Calculated properties

* rhombohedral KCrSe2 [#160], at the lattice parameters of KTiSe2: LDA net magnetization 0.75 μ_B/atom; vs observed: unstrained KCrSe2 (R-3m): saturation moment per atom = 0.6825 μB (in a saturating field, 2 K, vibrating-sample magnetometry)
* calcite-type FeCO3: optB88-vdW (remark: not the ground state) net magnetization 0.00 μ_B/atom
* monoclinic ordered VTa0.5Nb0.5O4 [#12], -3% equibiaxial strain in (100): LDA net magnetization 0.27 μ_B/atom
* CaCu5-type LaNi5 [#191]: GGA-PBEsol net magnetization 0.21 μ_B/atom